Simulation summary

At the DFT (r2SCAN) level, IrTi (No. 65) (remark: without LO-TO splitting) shows a highest optical phonon frequency at Γ of 306 1/cm. According to rVV10, Sn2PbGeSe2Te2 (Pm) (-1.6% biaxial strain in the (001) plane) (remark: without LO-TO splitting) has a highest optical phonon frequency at Γ of 173 1/cm. At the N12 level, AsGaInN (No. 160) (remark: without LO-TO splitting) shows a highest optical phonon frequency at Γ of 556 1/cm. According to DFT (PBEsol), CdMg4Rh (No. 123) (remark: without LO-TO splitting) has a highest optical phonon frequency at Γ of 349 1/cm. At the hybrid DFT (HSE06) level, GeSi (No. 187) (+2.4% shear, axes [0001] and [11-20]) (remark: without LO-TO splitting) shows a highest optical phonon frequency at Γ of 475 1/cm. Experimentally, Si0.5Ge0.5 (diamond-type random alloy, Fd-3m) has a highest zone-centre phonon of 490 cm⁻¹ (film, 300 K, Raman scattering). According to DFT (LDA), SiTi (No. 123) (remark: without LO-TO splitting) has a highest optical phonon frequency at Γ of 371 1/cm. According to DFT (PBEsol), Be3HgTe6Zn2 (No. 156) (remark: without LO-TO splitting) has a highest optical phonon frequency at Γ of 483 1/cm. At the hybrid DFT (HSE06) level, moncheite (PtTe2) (+1% [11-20] uniaxial strain) (remark: without LO-TO splitting) shows a highest optical phonon frequency at Γ of 176 1/cm. According to DFT (PBEsol), OScSe2Y (No. 129) (remark: without LO-TO splitting) has a highest optical phonon frequency at Γ of 533 1/cm. At the DFT (PBEsol) level, KO2Y (No. 194) (remark: without LO-TO splitting) shows a highest optical phonon frequency at Γ of 509 1/cm. According to PET-OMat-S+D3(BJ) (machine-learned potential), CdHg2Te6Zn3 (No. 25) (remark: without LO-TO splitting) has a highest optical phonon frequency at Γ of 187 1/cm. According to PET-OMat-S (machine-learned potential), Na4Au2PSb (Amm2) (remark: without LO-TO splitting) has a highest optical phonon frequency at Γ of 308 1/cm. According to DFT (r2SCAN), GeSi5 (No. 10) (remark: without LO-TO splitting) has a highest optical phonon frequency at Γ of 513 1/cm. According to DFT (PBEsol), Ba2La2O5 (No. 12) (remark: without LO-TO splitting) has a highest optical phonon frequency at Γ of 473 1/cm. According to PET-MAD-S 1.6 (machine-learned potential), AlGa2N4Sc (No. 166) (remark: without LO-TO splitting) has a highest optical phonon frequency at Γ of 773 1/cm. According to DFT (PBEsol), Lu5O9Y (No. 156) (remark: without LO-TO splitting) has a highest optical phonon frequency at Γ of 545 1/cm. At the DFT (PBEsol) level, HfO3Sr (No. 161) (lattice fixed to that of SrTiO3) (remark: without LO-TO splitting) shows a highest optical phonon frequency at Γ of 964 1/cm. At the DFT (PBEsol) level, AgInSeTe (I212121) (remark: without LO-TO splitting) shows a highest optical phonon frequency at Γ of 190 1/cm. According to DFT (r2SCAN), Ag3BiCd2O6 (No. 12) ((010) plane strained biaxially by -3%) (remark: without LO-TO splitting) has a highest optical phonon frequency at Γ of 625 1/cm. According to DFT (PBEsol), A15 AuV3 (No. 223) (remark: without LO-TO splitting) has a highest optical phonon frequency at Γ of 238 1/cm. At the hybrid DFT (HSE06) level, Au4Rb4SSe2Te (No. 44) (remark: without LO-TO splitting) shows a highest optical phonon frequency at Γ of 325 1/cm. According to DFT (PBEsol), Al3NiRu2 (No. 164) (at p = 7.5 GPa) (remark: without LO-TO splitting) has a highest optical phonon frequency at Γ of 385 1/cm. According to rVV10, Ga2InSeTe2 (No. 8) ((001) plane strained biaxially by -1.5%) (remark: without LO-TO splitting) has a highest optical phonon frequency at Γ of 261 1/cm. At the DFT (r2SCAN) level, HfZr2TiO8 (Imm2) (remark: without LO-TO splitting) shows a highest optical phonon frequency at Γ of 796 1/cm.